1. strontium vanadium phosphide SrVP2 (space group I4/mmm, no. 139): PET-OMat-S (machine-learned potential) ΔH_f -0.75 eV atom⁻¹
2. C54 TiSi2, (001) in-plane biaxial strain of +1.2%: MACE-MPA-0 (machine-learned potential) volume 14.3 Å3/atom; vs experiment: unstrained TiSi2 (Fddd): volume 14.14 Å³/atom (diffraction)
3. LiBiGe2O6 (space group P4/mmm), at 3 GPa: PET-OMat-S (machine-learned potential) (remark: without LO-TO splitting) maximum zone-center phonon frequency (no LO-TO splitting) 837 cm-1
4. barium lead zirconium oxide BaPbZr2O6 (space group Pmm2, no. 25), -2.4% [100] uniaxial strain: LDA electron effective mass m* 0.65 m_e